In experiments on CaTe2O5 (P21/c), the volume is 16.87 Å³/atom (293 K, diffraction). We ran r2SCAN+rVV10 on CaTe2O5 (Fmm2, orthorhombic) and found that its mean atomic volume is 15 A^3/atom.
In the lab, ZrGeO4 (I41/a) shows a volume of 10.41 Å³/atom (diffraction). We ran r²SCAN on ZrGeO4 (Cmmm, orthorhombic) and found that its mean atomic volume is 11 A^3/atom.
We ran r2SCAN+rVV10 on KGaTe2 (I-42d, tetragonal) and found that its mean atomic volume is 35 A^3/atom.
In the lab, CsCrBr3 (P63mc) shows a volume of 32.44 Å³/atom (diffraction). When CsCrBr3 (C2/c) is calculated with r2SCAN+rVV10, the mean atomic volume is 31 A^3/atom.
We ran r²SCAN on Li3Lu(BO3)2 (P-3) and found that its mean atomic volume is 10 A^3/atom.
We ran r2SCAN+rVV10 on NH3F (R-3m, rhombohedral) and found that its mean atomic volume is 8 A^3/atom.
We ran rev-vdW-DF2 on Rb2CaBiI (P4/nmm, tetragonal) and found that its mean atomic volume is 46 A^3/atom.
We ran r2SCAN+rVV10 on Na2CaHg (P4mm) and found that its mean atomic volume is 31 A^3/atom.
We ran PBEsol on Pt4ZnGaSi (P4/mmm) and found that its mean atomic volume is 15 A^3/atom.
When ScCoGeH (P4/nmm) is calculated with r²SCAN, the mean atomic volume is 12 A^3/atom.
When Ba2Zn2Sb3 (I4/mmm) is calculated with r2SCAN+rVV10, the mean atomic volume is 30 A^3/atom.
When Mg2Pt (Fm-3m, cubic) is calculated with r²SCAN, the mean atomic volume is 20 A^3/atom.
When LaScS3 (Pnma, orthorhombic) is calculated with r2SCAN+rVV10, the mean atomic volume is 23 A^3/atom.
We ran HSE06 on LaAcO2Te (Cmcm, orthorhombic) and found that its mean atomic volume is 23 A^3/atom.
When NaTl2Sn (I4/mmm, tetragonal) is calculated with r²SCAN, the mean atomic volume is 28 A^3/atom.
When NdRe6Si2 (P4/mmm, tetragonal) is calculated with r²SCAN, the mean atomic volume is 16 A^3/atom.
In experiments on Fe3Ga (Pm-3m), the volume is 12.67 Å³/atom (diffraction). We ran r²SCAN on L12 Fe3Ga and found that its mean atomic volume is 12 A^3/atom.
When YGaO3 (R3c, rhombohedral) is calculated with r²SCAN, the mean atomic volume is 11 A^3/atom.
We ran r²SCAN on LiBeB2N3 (Cm, monoclinic) and found that its mean atomic volume is 10 A^3/atom.
We ran r²SCAN on RaAc3 (Pm-3m, cubic) and found that its mean atomic volume is 50 A^3/atom.
We ran r²SCAN on Ba(N3)I (P4/nmm, tetragonal) and found that its mean atomic volume is 24 A^3/atom.
When LiZnSi (F-43m) is calculated with PBEsol, the mean atomic volume is 16 A^3/atom.
We ran r²SCAN on K2CuInP2 (Ibam, orthorhombic) and found that its mean atomic volume is 24 A^3/atom.
We ran r2SCAN+rVV10 on LaPS (Pnma, orthorhombic) and found that its mean atomic volume is 23 A^3/atom.
When AlGeTe (R-3m) is calculated with r2SCAN+D4, the mean atomic volume is 28 A^3/atom.
We ran HSE06 on Hf2N2S (P-3m1) and found that its mean atomic volume is 14 A^3/atom.
When LiPb3InSe5 (Cm) is calculated with r2SCAN+rVV10, the mean atomic volume is 26 A^3/atom.
When CsCl4 (I41/amd, tetragonal) is calculated with r2SCAN+rVV10, the mean atomic volume is 31 A^3/atom.
When KBaNb2O6 (P4/mmm) is calculated with r²SCAN, the mean atomic volume is 13 A^3/atom.
When KCaH3 (Pnma, orthorhombic) is calculated with r2SCAN+rVV10, the mean atomic volume is 17 A^3/atom.
We ran PBE on Ca2ZnAlGe2 (P-6m2, hexagonal) and found that its mean atomic volume is 23 A^3/atom.
We ran r²SCAN on Sn2Sb12P7 (P-3, trigonal) and found that its mean atomic volume is 27 A^3/atom.